Calculated properties

When hexagonal Zr2ZnC (P63/mmc) is calculated with the RPA on formation and cohesion (on r2SCAN's orbitals) (remark: from hcp Zr), the random-phase-approximation (RPA) formation energy is -0.58 eV per atom.

We ran DFT (r2SCAN) on hauerite (MnS2) (Pa-3) and found that its B0 is 66 GPa. When it is measured, the bulk modulus is 65.9 GPa (pyrite, powder, 300 K, synchrotron XRD in diamond anvil cell).

We ran DFT (r2SCAN) on calcite-type InBO3 and found that its ε∞ (r2SCAN) is 3.42.

When tetragonal Ti2MoPb (P4/mmm) is calculated with DFT (r2SCAN), the ρ is 9.28 g/cc, the E_compound − E_competing phases is -11 meV atom⁻¹, the cohesive energy Ec is 4.61 eV per atom and the density of states at the Fermi energy is 0.61 per eV per atom.